At the r2SCAN meta-GGA level, Mn2PdSc3 (P4/mmm, No. 123) (remark: doubtful: it includes the strain energy of another functional's geometry) shows an enthalpy of formation of -0.27 eV atom⁻¹.

At the SevenNet-l3i5 (machine-learned potential) level, Cd2GeO4 (Pbam, No. 55) shows a mean atomic volume of 12.1 Å3/atom. In experiments on Cd2GeO4 (Pnma), the volume is 13.54 Å³/atom (diffraction).

At the GFN1-xTB (tight binding) level, AsGa2In2P3 (I-4m2, No. 119) shows a ΔE relative to the Cmm2 configuration of 11.34 meV per atom.

At the r2SCAN meta-GGA level, C6Ti5V (C2/m, No. 12) shows an enthalpy of formation of -0.98 eV atom⁻¹.